formula & symmetry & system & theory & remark & result & experiment \\
\hline
FePd & Pm-3m & - & PET-OMat-S (machine-learned potential) & not the ground state & stiffness matrix element C11 80.64 GPa; stiffness matrix element C12 191.7 GPa; stiffness matrix element C44 77.28 GPa & - \\
fcc Pt & - & - & GGA-PBEsol & doubtful & stiffness matrix element C11 360.5 GPa; isotropic Poisson ratio (VRH) 0.392; longitudinal wave velocity of the polycrystalline aggregate 4.201 km/s & C11 = 348.7 GPa (single crystal, 300 K, inelastic X-ray scattering), Poisson's ratio = 0.39 (298 K, annealed), longitudinal speed of sound = 3.96 km/s (polycrystal, 293 K) \\
CoIn3 & P63/mmc & - & SevenNet-0 (machine-learned potential) & - & stiffness matrix element C11 38.44 GPa; stiffness matrix element C12 46.28 GPa; stiffness matrix element C13 50.60 GPa; stiffness matrix element C33 122.2 GPa; stiffness matrix element C44 13.33 GPa & - \\
HgSnSe2 & R-3m & - & MACE-MPA-0 (machine-learned potential) & - & stiffness matrix element C11 69.98 GPa; stiffness matrix element C12 45.01 GPa; stiffness matrix element C13 43.93 GPa; stiffness matrix element C33 69.32 GPa; stiffness matrix element C44 1.18 GPa & - \\
RuNiSi4 & R-3m & - & SevenNet-l3i5 (machine-learned potential) & - & stiffness matrix element C11 161.4 GPa; stiffness matrix element C12 144.7 GPa; stiffness matrix element C13 134.9 GPa; stiffness matrix element C33 173.0 GPa; stiffness matrix element C44 8.70 GPa & - \\
PtGe & F-43m & - & SevenNet-0 (machine-learned potential) & - & stiffness matrix element C11 64.28 GPa; stiffness matrix element C12 89.31 GPa; stiffness matrix element C44 -18.16 GPa & - \\
Li2AgVO4 & P-6m2 & - & PET-MAD-S 1.6 (machine-learned potential) & - & stiffness matrix element C11 104.8 GPa; stiffness matrix element C12 195.4 GPa; stiffness matrix element C13 11.52 GPa; stiffness matrix element C33 53.62 GPa; stiffness matrix element C44 4.04 GPa & - \\
beta-Ti & - & - & r²SCAN & doubtful: the cell is unstable against strain in DFT & stiffness matrix element C11 89.14 GPa; stiffness matrix element C12 123.4 GPa; stiffness matrix element C44 43.40 GPa & - \\
Nb2WCN2 & I4mm & - & SevenNet-l3i5 (machine-learned potential) & - & stiffness matrix element C11 382.5 GPa; stiffness matrix element C12 320.9 GPa; stiffness matrix element C13 170.4 GPa; stiffness matrix element C33 361.6 GPa; stiffness matrix element C44 -69.68 GPa & - \\
LaCdGa & P-6m2 & - & SevenNet-0 (machine-learned potential) & - & stiffness matrix element C11 51.95 GPa; stiffness matrix element C12 78.08 GPa; stiffness matrix element C13 40.95 GPa; stiffness matrix element C33 41.19 GPa; stiffness matrix element C44 12.81 GPa & - \\
NiPd & Pm-3m & - & GGA-PBE & doubtful: the cell is unstable against strain in DFT & stiffness matrix element C11 149.4 GPa; stiffness matrix element C12 179.6 GPa; stiffness matrix element C44 120.1 GPa & - \\
RuIr & Pm-3m & with the lattice vectors of RuAl & SevenNet-l3i5 (machine-learned potential) & - & stiffness matrix element C11 309.4 GPa; stiffness matrix element C12 374.8 GPa; stiffness matrix element C44 229.2 GPa & - \\
face-centered cubic Nb & - & - & GGA-PBEsol & doubtful: the cell is unstable against strain in DFT & stiffness matrix element C11 -24.91 GPa; stiffness matrix element C12 276.6 GPa; stiffness matrix element C44 -61.70 GPa & - \\
ZnGeSi2P4 & I-4 & - & PET-OMat-S (machine-learned potential) & - & stiffness matrix element C11 104.4 GPa; stiffness matrix element C12 59.32 GPa; stiffness matrix element C13 46.93 GPa; stiffness matrix element C33 50.80 GPa; stiffness matrix element C44 12.93 GPa & - \\
Li2SbNbS6 & R3 & - & SevenNet-l3i5 (machine-learned potential) & - & stiffness matrix element C11 55.68 GPa; stiffness matrix element C12 26.21 GPa; stiffness matrix element C13 23.47 GPa; stiffness matrix element C33 52.11 GPa; stiffness matrix element C44 0.65 GPa & - \\
SrZrPt4 & F-43m & - & PET-OMat-S (machine-learned potential) & - & stiffness matrix element C11 215.9 GPa; stiffness matrix element C12 122.4 GPa; stiffness matrix element C44 -79.02 GPa & - \\
LiMg & P4/mmm & on the lattice of LiBi & PET-OMAD-S (machine-learned potential) & - & stiffness matrix element C11 32.18 GPa; stiffness matrix element C12 3.49 GPa; stiffness matrix element C13 13.48 GPa; stiffness matrix element C33 8.62 GPa; stiffness matrix element C44 22.42 GPa & - \\
TiGe & F-43m & - & GGA-PBE & doubtful: the cell is unstable against strain in DFT & stiffness matrix element C11 50.34 GPa; stiffness matrix element C12 64.71 GPa; stiffness matrix element C44 -12.74 GPa & - \\
MgCuPCl & I-4m2 & - & PET-MAD-S 1.6 (machine-learned potential) & - & stiffness matrix element C11 25.40 GPa; stiffness matrix element C12 156.2 GPa; stiffness matrix element C13 46.24 GPa; stiffness matrix element C33 44.68 GPa; stiffness matrix element C44 3.91 GPa & - \\
ZrSi5N8 & I-4 & - & GGA-PBEsol & doubtful: the cell is unstable against strain in DFT & stiffness matrix element C11 66.33 GPa; stiffness matrix element C12 464.0 GPa; stiffness matrix element C13 181.9 GPa; stiffness matrix element C33 244.1 GPa; stiffness matrix element C44 109.1 GPa & - \\
Mg5In3 & P3m1 & - & PET-OMat-S (machine-learned potential) & - & stiffness matrix element C11 47.22 GPa; stiffness matrix element C12 23.18 GPa; stiffness matrix element C13 25.63 GPa; stiffness matrix element C33 61.94 GPa; stiffness matrix element C44 0.34 GPa & - \\
Ni & I4/mmm & - & GGA-PBEsol & doubtful: the cell is unstable against strain in DFT & stiffness matrix element C11 187.7 GPa; stiffness matrix element C12 276.1 GPa; stiffness matrix element C13 183.3 GPa; stiffness matrix element C33 334.0 GPa; stiffness matrix element C44 152.3 GPa & - \\
In2CO & R-3m & - & MACE-MPA-0 (machine-learned potential) & - & stiffness matrix element C11 189.5 GPa; stiffness matrix element C12 101.2 GPa; stiffness matrix element C13 82.60 GPa; stiffness matrix element C33 272.9 GPa; stiffness matrix element C44 8.45 GPa & - \\
ScAl5N6 & P3m1 & - & MACE-MPA-0 (machine-learned potential) & - & stiffness matrix element C11 341.8 GPa; stiffness matrix element C12 125.0 GPa; stiffness matrix element C13 88.09 GPa; stiffness matrix element C33 348.3 GPa; stiffness matrix element C44 -9.02 GPa & - \\